DFT results

Sr2Te3 (P-1); MGGAC; mean electron mass: 0.25 electron masses
HfSeS4 (P2/m, monoclinic); DD-RSH-CAM; calculated smallest direct gap: 1.729 eV
PbBeZn2Se4 (P3m1, trigonal); HSE; lattice constant a: 3.961 Å; lattice constant c: 14.47 Å; density: 5.597 g/cm³; mean distance to the nearest neighbour: 2.435 Å
La2Rh3Zn (R-3m, rhombohedral); vdW-DF3-opt1; volume: 19 Å³ per atom
Ba4NiP (P2/m, monoclinic), keeping the Ba4PtP lattice; GGA-PBEsol; density of states within about 0.2 eV of the Fermi level: 0.698 states/eV per atom
MnPt6In (P4/mmm, tetragonal); PET-OMat-S (machine-learned potential); elastic constant C44: 70.56 GPa; Poisson's ratio (Hill average): 0.371; longitudinal speed of sound in a polycrystal: 3.816 km/s; transverse speed of sound in a polycrystal: 1.728 km/s; elastic Debye temperature: 230.9 K
Ag5PO4Se (P4/nmm); GGA-PBEsol; calculated smallest direct gap: 0.631 eV
Fe3Co4Pd (Pm, monoclinic), +1.5% isotropic strain within the (001) plane; DFT-LDA; net moment: 1.9 μB per atom
Li2SiTe3 (P31m); MGGAC; mean electron mass: 0.23 electron masses
RuPtNi2Ge2 (P4mm, tetragonal); vdW-DF2; density of states within about 0.2 eV of the Fermi level: 0.877 states/eV per atom; largest spin moment on one atom: 0.001 μB
C14 Mo2Co3Si; GGA-PBEsol; bulk modulus: 291 GPa
TaMo3Ni2Co2 (Fmm2, orthorhombic), keeping the TaMo3Rh2Co2 lattice; r²SCAN; mean distance to the nearest neighbour: 2.643 Å; mean distance from the Ni site to its 12 nearest neighbours: 2.708 Å
ordered WPbS2.5Se1.5 (P3m1, trigonal), P = 1 GPa; r²SCAN+rVV10; volume: 22 Å³ per atom
LaCuGa3 (I4mm, tetragonal); GGA-PBEsol; density of states within about 0.2 eV of the Fermi level: 0.303 states/eV per atom
Ca4SbSe2Cl (I4/mmm); r²SCAN (remark: doubtful); hole mass (harmonic mean over directions): 0.479 m_e
In2SnSe (Amm2); MACE-MPA-0 (machine-learned potential); energy of formation: -0.2 eV per atom
Ti5Co4Cu (P4/mmm, tetragonal); r²SCAN; density of states within about 0.2 eV of the Fermi level: 0.680 states/eV per atom; spin polarisation near the Fermi level: 37.92 %; largest spin moment on one atom: 1.308 μB
Ti2AsPSe8 (C2/m, monoclinic), -1.2% isotropic strain within the (001) plane; r²SCAN+D3(BJ); volume: 22 Å³ per atom
YFe2 (Fd-3m, cubic); MS-B86bl (remark: doubtful); volume: 16 Å³ per atom
β-zinc pyrovanadate, -1.5% isotropic strain within the (001) plane; r²SCAN; volume: 12 Å³ per atom [experiment: unstrained Zn2V2O7 (C2/m): volume 12.71 Å³/atom (diffraction)]
MgIn2GeN4 (I-42m, tetragonal); GGA-PBEsol; volume: 14 Å³ per atom
Ga3PAs2 (Immm, orthorhombic); GGA-PBEsol; volume: 18 Å³ per atom
CoCu15 (P-6m2, hexagonal); PBEsol+SOC; density of states within about 0.4 eV of the Fermi level: 0.552 states/eV per atom; largest spin moment on one atom: 0.978 μB; largest orbital moment on one atom, in size: 0.100 μB
ZrOs2Sn (Fm-3m, cubic); optB86b-vdW (remark: doubtful); mean electron mass: 0.55 electron masses